Computed values

Compound, Symmetry, Functional, Spin contribution to the Cr magnetic moment [μB], experimental value
delafossite PdCrO2, -, BLYP, 2.27, "ordered moment = 2.2 μB (for Cr, at 2 K, by neutron diffraction, on a single crystal)"
Cr2(SO4)3, R-3, revTPSS, 2.37, -
MgCr2O4, Fd-3m, PBE, 2.35, "ordered moment = 2.2 μB (spinel, for Cr)"